First-principles data

When Mn2O3 (Ia-3) is calculated with hybrid DFT (HSE06), the largest spin moment on one atom is 3.892 μB. Measurements on Mn2O3 (Pbca) find an ordered moment of 3.1 μB (for Mn, 2 K, neutron powder diffraction).